With PBEsol, we obtain for ScGa2Y3N6 [Cm] a calculated minimum direct band gap of 1.737 eV.

With PBEsol, we obtain for GeSi3 [P-4m2] (remark: without LO-TO splitting) a highest Γ-point phonon frequency of 486 1/cm. Experiment gives Si0.75Ge0.25 (diamond-type random alloy, Fd-3m) a highest zone-centre phonon of 502 cm⁻¹ (film, 300 K, Raman scattering).

Calculations on MgTi4O8 [R-3m] with rSCAN yield an average DOS within approximately ±0.4 eV of the Fermi level of 0.330 states/eV per atom.

With PBEsol, we obtain for Al3Pt2 [R-3m] an average DOS within approximately ±0.2 eV of the Fermi level of 0.460 states/eV per atom.

Calculations on Co3PdMn3 [R3] with PET-OMat-S (machine-learned potential) yield a Hill shear modulus of 90.10 GPa, an E_VRH of 161.6 GPa, a single-crystal elastic constant C11 of 194.3 GPa, a single-crystal elastic constant C12 of -20.15 GPa, a single-crystal elastic constant C13 of -45.62 GPa and a single-crystal elastic constant C33 of 236.4 GPa.

With PBE, we obtain for KLa2TaO6 [P2_1/c] (remark: doubtful: it includes the strain energy of another functional's geometry) a ΔHf of -3.0 eV/atom.

Calculations on Cd2Zn2S3Se [P3m1] with SCAN yield a mean atomic volume of 23 Å³/atom.

Calculations on Al5BAs6 [P3m1] with MACE-MPA-0 (machine-learned potential) yield a wavenumber of the lowest-lying optical phonon at the Brillouin zone centre (negative if imaginary) of 40.54 1/cm.

With PBE, we obtain for TlLiTi4O8 [F-43m] a magnetic moment per atom of 0.1 μB per atom.

Calculations on SnGeS2 [R-3m] with PBE+D2 yield a calculated VBM–CBM gap of 0.0 eV.

With PBEsol, we obtain for Ti2Ni2Cu2Al9 [P3m1] (+1.12% shear strain between [0001] and [11-20]) an average nearest-neighbour interatomic distance of 2.483 Å, a minimum first-shell distance around Cu of 2.414 Å and a largest Cu–ligand distance in the first coordination shell of 3.120 Å.

Calculations on PbZnO2 [P2_1/m] with rVV10 yield an average of the 4 shortest interatomic distances from the Pb site of 2.464 Å.

With MACE-MPA-0 (machine-learned potential), we obtain for In2GaAlSe6 [R3] a bulk modulus B of 61 GPa.

Calculations on Co3NiSi8 [C2/m] (+1.6% equibiaxial strain in (100)) with PET-OMat-S (machine-learned potential) yield a total energy per atom referenced to zero strain of 5.198 meV atom⁻¹ and an average in-plane stress (σxx + σyy)/2 (tensile > 0) of 3.897 GPa.

Calculations on a sheet of Zr2Se3S3 (+1% biaxial strain in its plane) with LDA (remark: doubtful) yield an ionization potential of 5.4 eV.

Calculations on antiperovskite Sc3InB [Pm-3m] with LDA yield an average DOS within approximately ±0.2 eV of the Fermi level of 0.979 states/eV per atom.

Calculations on InGaS2 [R3m] (+2% equibiaxial strain in (0001)) with PBE+D3(BJ) yield a cell parameter a of 3.797 Å, a cell length c of 23.31 Å, a volumetric mass density of 4.255 g/cc, an average nearest-neighbour interatomic distance of 2.461 Å, a minimum first-shell distance around Ga of 2.407 Å and a largest Ga–ligand distance in the first coordination shell of 2.629 Å.

With PET-OMat-S (machine-learned potential), we obtain for CoCuSbAs [P3m1] a mean atomic volume of 17 Å³/atom.

With PBE, we obtain for Ba2ZrTiO6 [P4mm] (-1.2% equibiaxial strain in (001)) a calculated minimum direct band gap of 2.184 eV.

Calculations on rock salt SnAs (under +2.4% shear between [110] and [001]) with CHGNet 0.3.0 (machine-learned potential) yield a total energy per atom referenced to zero strain of 0.050 meV atom⁻¹ and a shear component of the stress tensor of 0.028 GPa.

With r²SCAN, we obtain for BaCd2CSe [P3m1] (remark: doubtful: it includes the strain energy of another functional's geometry) a ΔHf of -0.2 eV/atom.

With PBE, we obtain for LiMg14FeO16 [P4/mmm] a highest spin magnetic moment among all atomic sites of 4.159 μ_B.

Calculations on BiTaO4 [P-4m2] with HSE06 yield a calculated VBM–CBM gap of 2.2 eV. In the lab, BiTaO4 (P-1) shows a band gap of 2.77 eV (powder, UV-visible diffuse reflectance).

Calculations on TiMoCN [R3m] with PET-MAD-S 1.6 (machine-learned potential) yield a mean atomic volume of 10 Å³/atom.

With PET-OMAD-S (machine-learned potential), we obtain for Fe2GeS2Se [Pc] (uniaxially strained by -2.4% along [001], zero transverse strain) a total energy per atom referenced to zero strain of 7.428 meV atom⁻¹ and a uniaxial tensile stress (negative in compression) of -7.227 GPa.

Calculations on In2GaAl3P6 [P-4m2] (-3% equibiaxial strain in (110)) with r²SCAN yield a harmonic mean of the directional hole effective masses of 0.286 m0, a total energy per atom referenced to zero strain of 16.30 meV atom⁻¹ and an average in-plane stress (σxx + σyy)/2 (tensile > 0) of -4.067 GPa.

Calculations on BaCoSO [Cmcm] ((001)-layered antiferromagnetic order) with PBEsol yield a highest spin magnetic moment among all atomic sites of 1.902 μ_B and a ΔE vs. the FM-initialized calculation of -78.91 meV per Co atom. In experiments on BaCoSO (orthorhombic, BaZnSO type, Cmcm), the ordered moment is 2.75 μB (for Co, neutron powder diffraction).

Calculations on Ti2Ru4RhAl3 [P4mm] (-0.75% equibiaxial strain in (110)) with PBEsol yield an average DOS within approximately ±0.2 eV of the Fermi level of 0.473 states/eV per atom, a total energy per atom referenced to zero strain of 2.248 meV atom⁻¹ and an average in-plane stress (σxx + σyy)/2 (tensile > 0) of -3.314 GPa.

Calculations on a two-dimensional crystal of Mo2Te3S with HSE06@PBE (remark: doubtful) yield an ionization potential of 4.9 eV.

With PBEsol, we obtain for La4YLuO9 [Cm] (-0.5% equibiaxial strain in (100)) a largest Y–ligand distance in the first coordination shell of 2.243 Å and an ε⊥ (normal to the (100) plane) of 0.586 %.

Calculations on Zn5HgTe6 [P3m1] with Stillinger-Weber (force field) yield a mean atomic volume of 29 Å³/atom.

With PBE, we obtain for VFeNiSi [I-4m2] a magnetic moment per atom of 0.0 μB per atom.